Computed values

| Formula | Space group | Functional | Calculated band gap Eg [eV] | experimental value |
|---|---|---|---|---|
| Cu2Ga2Se3S | C2 | an optimally tuned hybrid with spin-orbit coupling | 1.68 | CuGaS0.5Se1.5 (alloy, I-42d): band gap 1.87 eV (experimental value quoted from Samanta) |